DFT results

LAK gives cubic perovskite calcium titanate (at 1.5 GPa) an atomic volume of 12 Å³ per atom. Experiment gives CaTiO3 (Pnma) at ambient pressure a volume of 11.18 Å³/atom (diffraction).

LDA predicts that B2 rhodium aluminide (Pm3̄m, No. 221) has an atomic volume of 13 Å³ per atom.

MACE-MPA-0 (machine-learned potential) gives BiVO₄ (bismuth vanadate) (P4/nbm, No. 125) (+2% biaxial strain in the (001) plane) an atomic volume of 13 Å³ per atom. In the lab, unstrained BiVO4 (Pbcn) shows a volume of 13.51 Å³/atom (diffraction).

PBE+U predicts that Na₄CrO₄ (P1̄, No. 2) has an atomic volume of 14 Å³ per atom.

PBEsol gives VWTi₂O₈ (Pmmm, No. 47) an atomic volume of 10 Å³ per atom.

PBEsol predicts that MnRu3 (P4/mmm) (remark: doubtful) has an atomic volume of 13 Å³ per atom.

r²SCAN gives La2Y2Si3 (P-6m2) (at 1.5 GPa) an atomic volume of 31 Å³ per atom.

WC predicts that InGaB2N4 (P-42m) has an atomic volume of 9 Å³ per atom.

PET-OMAD-S (machine-learned potential) gives HfZrTiN₃ (P3̄m1, No. 164) (P-3m1 order with 0% unlike pairs) an atomic volume of 11 Å³ per atom.

PBE gives Ho₃Co₂Si₃ (Cmcm, No. 63) an atomic volume of 18 Å³ per atom.

rev-vdW-DF2 gives h-boron nitride (P6₃/mmc, No. 194) (started as P63/mmc) an atomic volume of 9 Å³ per atom. When it is measured, the volume is 9.04 Å³/atom (diffraction).

LDA gives Ba₂TaIrO₆ (P4/mmm, No. 123) (+4.5% biaxial strain in the (001) plane) an atomic volume of 14 Å³ per atom.

PET-OMat-S (machine-learned potential) predicts that ordered W₀.₅Mo₀.₅Co₃ (P6̄m2, No. 187) (at 15 GPa) has an atomic volume of 11 Å³ per atom.

EAM (force field) gives γ′-Cu₃Al an atomic volume of 12 Å³ per atom.

PBEsol predicts that Mn₂FeTe₃ (R3̄c, No. 167) (+1.5% biaxial strain in the (0001) plane) has an atomic volume of 20 Å³ per atom.

PET-OMat-S (machine-learned potential) predicts that HfZrO4 (Pmmn) has an atomic volume of 11 Å³ per atom.

PET-MAD-S 1.6 (machine-learned potential) gives TiNb₂N₃ (P3̄m1, No. 164) an atomic volume of 10 Å³ per atom.

PBE gives ordered Hg₀.₅Zn₀.₅ (P6̄m2, No. 187) an atomic volume of 21 Å³ per atom.

PBE predicts that CuZnSe₂ (R3m, No. 160) (+2% biaxial strain in the (0001) plane) has an atomic volume of 23 Å³ per atom.

PET-MAD-S 1.6 (machine-learned potential) gives Ta₂NbN₃ (P6̄, No. 174) an atomic volume of 11 Å³ per atom.

RPBE gives B2 RuAl (Pm-3m) (at 2.5 GPa) an atomic volume of 14 Å³ per atom. In the lab, RuAl (Pm-3m) at ambient pressure shows a volume of 13.39 Å³/atom (diffraction).

PBEsol predicts that β-dimolybdenum nitride (-3% biaxial strain in the (001) plane) has an atomic volume of 11 Å³ per atom. When unstrained Mo2N (I41/amd) is measured, the volume is 11.76 Å³/atom (diffraction).

SevenNet-l3i5 (machine-learned potential) gives CdInGaO4 (R3m) an atomic volume of 13 Å³ per atom.

PBE+D3(BJ) predicts that NbW₃S₈ (P6̄m2, No. 187) (-1.2% biaxial strain in the (0001) plane) has an atomic volume of 17 Å³ per atom.

Stillinger-Weber (force field) predicts that ordered Cd₀.₇₅Zn₀.₂₅Se (Pm, No. 6) has an atomic volume of 26 Å³ per atom.

PBE predicts that Ag6AsPO8 (P23) has an atomic volume of 15 Å³ per atom.

MACE-MPA-0 (machine-learned potential) predicts that ordered Sn₀.₂Si₀.₈ (R3m, No. 160) (+0.75% biaxial strain in the (0001) plane) has an atomic volume of 24 Å³ per atom.

PBEsol predicts that YLuTa2O8 (C2) (+2% uniaxial strain along [010]) has an atomic volume of 12 Å³ per atom.

PET-MAD-S 1.6 (machine-learned potential) predicts that In5AlAs6 (P3m1) has an atomic volume of 27 Å³ per atom.

LDA predicts that CdSnTe₂ (Cmmm, No. 65) has an atomic volume of 28 Å³ per atom.

PBE gives Co₃In₂ (P3̄m1, No. 164) (remark: not the ground state) an atomic volume of 16 Å³ per atom.

r²SCAN gives half-Heusler yttrium palladium bismuthide (+2% uniaxial strain along [110]) an atomic volume of 25 Å³ per atom.